{"formula": "TaHf3C4", "sg": "Pm-3m, No. 221", "xc": "r²SCAN", "formation energy [eV per atom]": -1.0}
{"formula": "Ga2Ba6O3N4", "sg": "P-1, No. 2", "xc": "r²SCAN", "formation energy [eV per atom]": -1.4}
{"formula": "PbS2", "sg": "P-3m1", "xc": "vdW-DF-cx", "formation energy [eV per atom]": 0.0}
{"formula": "Al3LiSi6", "sg": "Pmma, No. 51", "xc": "r²SCAN", "formation energy [eV per atom]": 0.0}
{"formula": "HfSr4N4", "sg": "P-1, No. 2", "xc": "r²SCAN", "formation energy [eV per atom]": -1.2}
{"formula": "CrTaO4", "sg": "Imma", "xc": "r2SCAN+U", "formation energy [eV per atom]": -2.9}
{"formula": "Ni4NaO5", "sg": "R-3m, No. 166", "xc": "r²SCAN", "formation energy [eV per atom]": -1.2}
{"formula": "LiCa2In", "sg": "Fm-3m", "xc": "r²SCAN", "formation energy [eV per atom]": -0.4}
{"formula": "TiO4Se", "sg": "P2_1/c, No. 14", "xc": "r2SCAN+rVV10", "formation energy [eV per atom]": -1.9}
{"formula": "AcMg2Si2", "sg": "P4/mmm", "xc": "r²SCAN", "formation energy [eV per atom]": -0.5}
{"formula": "SnYKS4", "sg": "P2_1, No. 4", "xc": "HSEsol", "formation energy [eV per atom]": -1.4}
{"formula": "3R-NbS2", "sg": "R3m", "xc": "vdW-DF3-opt2", "formation energy [eV per atom]": -1.1, "experiment": "NbS2 (phase not stated): formation enthalpy -356 kJ/mol (298.15 K)"}
{"formula": "Ga2CdMg2Sb2Se3", "sg": "Imm2, No. 44", "xc": "r²SCAN", "formation energy [eV per atom]": -0.8}
{"formula": "Ta2O3", "sg": "R-3, No. 148", "xc": "r²SCAN", "formation energy [eV per atom]": -2.6}
{"formula": "MnSr8Ge", "sg": "R3m, No. 160", "xc": "r²SCAN", "formation energy [eV per atom]": -0.2}
{"formula": "calcium zirconium sulfide", "sg": "Pnma, No. 62", "xc": "HSE06+D3", "formation energy [eV per atom]": -2.0}
{"formula": "PtCoW", "sg": "Imm2, No. 44", "xc": "r²SCAN", "formation energy [eV per atom]": -0.1}
{"formula": "AlBe2AgO4", "sg": "R-3m, No. 166", "xc": "r²SCAN", "formation energy [eV per atom]": -2.6}
{"formula": "Al3Ga4In3Sr4Ge13", "sg": "P-43n, No. 218", "xc": "r²SCAN", "formation energy [eV per atom]": -0.3}
{"formula": "Al4Be4C2Se3S3", "sg": "Pmm2, No. 25", "xc": "r²SCAN", "formation energy [eV per atom]": -0.8}
{"formula": "WZnN2", "sg": "P6_3/mmc, No. 194", "xc": "HSE", "formation energy [eV per atom]": -0.2}
{"formula": "AlTaMg2B8", "sg": "P6/mmm, No. 191", "xc": "r²SCAN", "formation energy [eV per atom]": -0.3}
{"formula": "K2HfO3", "sg": "Pmc21", "xc": "r2SCAN0", "formation energy [eV per atom]": -2.6}
{"formula": "lithium nickel oxide", "sg": "Pmmn, No. 59", "xc": "r2SCAN+U", "formation energy [eV per atom]": -1.5, "experiment": "LiNiO2 (R-3m): formation enthalpy -593.2 kJ/mol (powder, 298 K, high-temperature oxide melt drop solution calorimetry)"}
{"formula": "Na2Zn12Al5", "sg": "R-3m", "xc": "r²SCAN", "formation energy [eV per atom]": 0.0}
{"formula": "IrW3", "sg": "P6_3/mmc, No. 194", "xc": "r²SCAN", "formation energy [eV per atom]": 0.2}
{"formula": "Bi2NbHf", "sg": "P2_1/m, No. 11", "xc": "r2SCAN+D4", "formation energy [eV per atom]": -0.2}
{"formula": "Sc4HfN5", "sg": "I4/m", "xc": "GGA-PBEsol", "formation energy [eV per atom]": -2.1}
{"formula": "lithium antimonate", "sg": "R-3, No. 148", "xc": "r²SCAN", "formation energy [eV per atom]": -1.8}
{"formula": "Nd4Na5Si4O16F", "sg": "I-4, No. 82", "xc": "r²SCAN", "formation energy [eV per atom]": -3.1}
{"formula": "V5MoGe2", "sg": "P-4m2", "xc": "r²SCAN", "formation energy [eV per atom]": -0.4}
{"formula": "K7WMo7O24", "sg": "R3m", "xc": "r²SCAN", "formation energy [eV per atom]": -2.2}